Computed values

According to PBEsol+D3(BJ), KIF2 (P63/mmc) has an average volume per atom of 25 A^3/atom.

When LiBeAs (P4/nmm) is measured, the volume is 14.57 Å³/atom (diffraction). According to DFT-r2SCAN, LiBeAs (P-6m2) has an average volume per atom of 14 A^3/atom.

At the DFT-PBEsol level, Ba2CuAu (P63/mmc) (uniaxially strained by +0.75% along [1-100]) shows an average volume per atom of 36 A^3/atom.

In experiments on Te (P3221) at ambient pressure, the volume is 33.77 Å³/atom (diffraction). At the B1WC level, Te (P3121) (0.5 GPa) shows an average volume per atom of 32 A^3/atom.